Calculated properties

rhombohedral PbGeO3 in R-3 / G0W0 with the Bethe-Salpeter equation (from r²SCAN) (remark: estimated for the indirect exciton, with the direct one at 4.42 eV) / calculated optical bandgap at the G0W0/BSE level 4.23 eV; vs experiment: PbGeO3 (phase not stated): optical gap = 3.94 eV (powder, nanostructure, flower-like microstructures of nanorods 100-300 nm wide, optical absorption edge)
cubic BaZrO3 in Pm-3m / G0W0 with the Bethe-Salpeter equation (from r²SCAN) (remark: estimated for the indirect exciton, with the direct one at 5.14 eV) / calculated optical bandgap at the G0W0/BSE level 4.83 eV; vs experiment: band gap = 5.0 eV (perovskite, powder, optical spectroscopy)